DFT results

DFT (r2SCAN) gives CGeSi4 (P3m1) a D(E) averaged from about 0.2 eV below to about 0.2 eV above E_F of 0.098 states/eV per atom.
r2SCAN+SOC predicts that Sn2Si3C3 (Pm) has a D(E) averaged from about 0.2 eV below to about 0.2 eV above E_F of 0.175 states/eV per atom.
hybrid DFT (HSE06) predicts that BeCu₂ (#139) (fixed BeAu₂ cell) has a D(E) averaged from about 0.2 eV below to about 0.2 eV above E_F of 0.267 states/eV per atom and an average electron speed at the Fermi level of 10.57 10⁵ m/s.
WC gives SnGe₅C₂ (#35) a D(E) averaged from about 0.2 eV below to about 0.2 eV above E_F of 0.210 states/eV per atom.
DFT-LDA gives γ-iron disilicide ((111)-plane biaxial strain: -0.5%) a D(E) averaged from about 0.2 eV below to about 0.2 eV above E_F of 0.834 states/eV per atom, an average electron speed at the Fermi level of 4.210 10⁵ m/s, a strain energy of 0.404 meV/atom and an average of the two in-plane principal stresses (tension taken as positive) of -1.000 GPa.
AM05 predicts that TiVW (#129) has a D(E) averaged from about 0.2 eV below to about 0.2 eV above E_F of 1.445 states/eV per atom.
When unstrained NiFe (alloy, Fm-3m) is measured, the ordered moment is 2.6 μB (for Fe, neutron diffuse scattering). MS1 predicts that L10 NiFe (P4/mmm) (+3.6% shear strain between [001] and [100]) has a D(E) averaged from about 0.2 eV below to about 0.2 eV above E_F of 0.600 states/eV per atom, an average electron speed at the Fermi level of 5.102 10⁵ m/s, a spin polarization ratio near the Fermi energy of -48.81 %, a largest on-site spin moment of 2.792 μ_B, a strain energy of 4.601 meV/atom and a stress in shear of 3.857 GPa.
WC predicts that YCuGa₅ (#123) has a D(E) averaged from about 0.2 eV below to about 0.2 eV above E_F of 0.399 states/eV per atom.
DFT (r2SCAN) gives W4MoC5 (Amm2) a D(E) averaged from about 0.2 eV below to about 0.2 eV above E_F of 0.145 states/eV per atom.
HISS predicts that SrMg₂In₂ (#139) has a D(E) averaged from about 0.2 eV below to about 0.2 eV above E_F of 0.381 states/eV per atom.
HISS predicts that Ba₄MgCd (#123) has a D(E) averaged from about 0.2 eV below to about 0.2 eV above E_F of 0.994 states/eV per atom, an isotropic shear modulus μ (Hill approximation) of 9.50 GPa, an aggregate Young's modulus Y (VRH) of 22.98 GPa, a single-crystal elastic constant C11 of 28.57 GPa, a single-crystal elastic constant C12 of 5.69 GPa and a single-crystal elastic constant C13 of 7.73 GPa.
LDA (VWN) predicts that HfWPtS₆ (#156) has a D(E) averaged from about 0.2 eV below to about 0.2 eV above E_F of 0.193 states/eV per atom.
DFT (r2SCAN) predicts that NbMo (#65) has a D(E) averaged from about 0.2 eV below to about 0.2 eV above E_F of 0.610 states/eV per atom, an average electron speed at the Fermi level of 7.709 10⁵ m/s, an isotropic shear modulus μ (Hill approximation) of 71.03 GPa, an aggregate Young's modulus Y (VRH) of 192.8 GPa, an isotropic Poisson ratio (VRH) of 0.357 and a speed of sound (longitudinal, polycrystalline) of 5.832 km/s.
When unstrained MnCo2Si (L21, Fm-3m) is measured, the ordered moment is 3.6 μB (for Mn). hybrid DFT (HSE06) predicts that full-Heusler MnCo₂Si (+4.5% biaxial strain in (110), no Poisson relaxation) has a D(E) averaged from about 0.2 eV below to about 0.2 eV above E_F of 0.496 states/eV per atom, a spin polarization ratio near the Fermi energy of -34.16 %, a largest on-site spin moment of 3.673 μ_B, a strain energy of 54.69 meV/atom and an average of the two in-plane principal stresses (tension taken as positive) of 13.12 GPa.
DFT (r2SCAN) predicts that Ta₂Au₃ (#129) has a D(E) averaged from about 0.2 eV below to about 0.2 eV above E_F of 0.638 states/eV per atom.
rVV10 predicts that HfVSe₂Te₂ (#10) has a D(E) averaged from about 0.2 eV below to about 0.2 eV above E_F of 0.446 states/eV per atom, a spin polarization ratio near the Fermi energy of 62.79 %, an isotropic shear modulus μ (Hill approximation) of 19.11 GPa, an aggregate Young's modulus Y (VRH) of 48.53 GPa, a largest on-site spin moment of 1.434 μ_B and an isotropic Poisson ratio (VRH) of 0.270.
MS-B86bl gives Ca₂YZn₃ (#123) a D(E) averaged from about 0.2 eV below to about 0.2 eV above E_F of 0.679 states/eV per atom.
DFT (PBEsol) gives HfCoCuAl (Pmm2) a D(E) averaged from about 0.2 eV below to about 0.2 eV above E_F of 0.679 states/eV per atom, an average electron speed at the Fermi level of 3.597 10⁵ m/s, an isotropic shear modulus μ (Hill approximation) of 30.66 GPa, an aggregate Young's modulus Y (VRH) of 86.02 GPa, a Drude plasma energy ħω_p averaged over directions of 4.555 eV and an orientation-averaged ρλ product of 10.43 10⁻¹⁶ Ω m².
r2SCAN+SOC gives MoPt2 (Immm) a D(E) averaged from about 0.2 eV below to about 0.2 eV above E_F of 0.606 states/eV per atom and an average electron speed at the Fermi level of 5.080 10⁵ m/s.
hybrid DFT (HSE06) gives Ti5Zr (P-62m) a D(E) averaged from about 0.2 eV below to about 0.2 eV above E_F of 0.640 states/eV per atom.
r2SCAN+SOC gives Ga₄N₃As (#156) ([1-100] axis strained by +3%, remaining dimensions unchanged) a D(E) averaged from about 0.2 eV below to about 0.2 eV above E_F of 0.073 states/eV per atom, a strain energy of 8.428 meV/atom and a σ_uniaxial (tensile > 0) of 6.562 GPa.
DFT-LDA predicts that Mg₂AuAg (#225) (relaxed from Fm-3m) has a D(E) averaged from about 0.2 eV below to about 0.2 eV above E_F of 0.273 states/eV per atom, an average electron speed at the Fermi level of 12.70 10⁵ m/s, a Drude plasma energy ħω_p averaged over directions of 8.193 eV and an orientation-averaged ρλ product of 9.555 10⁻¹⁶ Ω m².
vdW-DF-C09 predicts that TiIn (#51) (remark: doubtful: the average over energy may be far from the value at the Fermi level itself, and can even change the other way) has a D(E) averaged from about 0.2 eV below to about 0.2 eV above E_F of 1.104 states/eV per atom.
rMS-RPBEl predicts that TaAl2 (Cmmm) has a D(E) averaged from about 0.2 eV below to about 0.2 eV above E_F of 0.470 states/eV per atom.
DFT (r2SCAN) predicts that In2Au2Sn (P-3m1) (remark: doubtful) has a D(E) averaged from about 0.2 eV below to about 0.2 eV above E_F of 0.359 states/eV per atom.
hybrid DFT (HSE06) predicts that BaMg₄Ga₂Sn (#123) has a D(E) averaged from about 0.2 eV below to about 0.2 eV above E_F of 0.311 states/eV per atom, an isotropic shear modulus μ (Hill approximation) of 29.23 GPa, an aggregate Young's modulus Y (VRH) of 70.83 GPa, a single-crystal elastic constant C11 of 75.23 GPa, a single-crystal elastic constant C12 of 23.67 GPa and a single-crystal elastic constant C13 of 23.54 GPa.
DFT (r2SCAN) predicts that VWC (#157) (fixed TiWC cell) has a D(E) averaged from about 0.2 eV below to about 0.2 eV above E_F of 0.550 states/eV per atom.
r2SCAN-L gives ZrAuIn (#186) a D(E) averaged from about 0.2 eV below to about 0.2 eV above E_F of 0.306 states/eV per atom.
hybrid DFT (HSE06) predicts that AlNb₄ (#12) has a D(E) averaged from about 0.2 eV below to about 0.2 eV above E_F of 0.829 states/eV per atom.
DFT (PBEsol) gives Ta₂GaC MAX phase (-1.2% [1-100] uniaxial strain) a D(E) averaged from about 0.2 eV below to about 0.2 eV above E_F of 0.372 states/eV per atom, a strain energy of 1.516 meV/atom and a σ_uniaxial (tensile > 0) of -3.132 GPa.
DFT (PBEsol) predicts that Cu₃Ni₃Sn₂ (#69) (+3% biaxial strain in (100), no Poisson relaxation) has a D(E) averaged from about 0.2 eV below to about 0.2 eV above E_F of 0.607 states/eV per atom, a strain energy of 23.06 meV/atom and an average of the two in-plane principal stresses (tension taken as positive) of 8.617 GPa.
rSCAN predicts that Ag₂ZnGeTe₄ (#121) has a D(E) averaged from about 0.2 eV below to about 0.2 eV above E_F of 0.063 states/eV per atom.